PBEsol+DMFT gives CoZn2Al6 (P-62m) a calculated band gap of 0.00 eV.
vdW-DF3-opt1 predicts that silicon carbide (P42/mnm) (uniaxial [100] strain of -1%) has a volume of 10.8 Å³ per atom. Experimentally, unstrained SiC (R3m) has a volume of 10.36 Å³/atom (diffraction).
HSE06 predicts that magnesium metasilicate post-perovskite has a calculated smallest direct gap of 7.019 eV. When MgSiO3 (enstatite, Pbca) is measured, the band gap is 8.8 eV (300 K, normal-incidence specular reflectance).
HSE06 predicts that YPdMgGe2 (I-4m2) has a calculated band gap of 0.00 eV.
LDA predicts that ordered Nb3Te0.5Se0.5 (Pm-3) has a formation energy of -0.23 eV per atom.
PBEsol gives CsZnBiBr6 (P312) a shear modulus (Hill average) of 4.70 GPa, a Young's modulus (Hill average) of 12.65 GPa, an elastic constant C11 of 24.47 GPa, an elastic constant C12 of 13.35 GPa and an elastic constant C13 of 9.92 GPa.
PBEsol gives Ti2ReB2 (P4/mbm) a phonon-limited resistivity at 300 K of 9.8 μΩ cm.
PBEsol gives Ca2AgInTe4 (I-42m) a volume of 37.8 Å³ per atom.
HSE06 predicts that RbC2N2Br (C2/m) (-2.25% (001) biaxial strain) has a calculated smallest direct gap of 6.711 eV.
r2SCAN gives Lu2Zn2Al4SiGe (Amm2) a volume of 17.7 Å³ per atom.
PBEsol predicts that MoTaNb2W4 (C2/m) has a lowest optical phonon at the zone centre (negative if imaginary) of 143.8 cm⁻¹, an electron-phonon coupling constant λ of 0.226 and an electrons' mean free path at 300 K of 19.21 nm.
mBJ gives AlInB2PAs3 (Cm) a hole mass (harmonic mean over directions) of 0.284 m_e.